## delafossite YCuO2 in R-3m, #166
HSE06 hybrid DFT results
average volume per atom: 15 Å³/atom

## NaP5 in Pnma, #62
r²SCAN+rVV10 results
average volume per atom: 21 Å³/atom

## AgCuAl2Te4 in I-4
r²SCAN+rVV10 results
average volume per atom: 29 Å³/atom

## Y8GeSi7O28 in Cm
r²SCAN0 results
average volume per atom: 13 Å³/atom

## BaPb2Br6 in P-31m, #162
r²SCAN+rVV10 results
average volume per atom: 39 Å³/atom

## Zr5TiN6 in C2/m, #12
r2SCAN meta-GGA results
average volume per atom: 12 Å³/atom

## AlSb in F-43m, #216
HSEsol results
average volume per atom: 29 Å³/atom
experiment: volume = 28.86 Å³/atom (diffraction)

## CaPbTi2O6 in Amm2
r2SCAN meta-GGA results
average volume per atom: 13 Å³/atom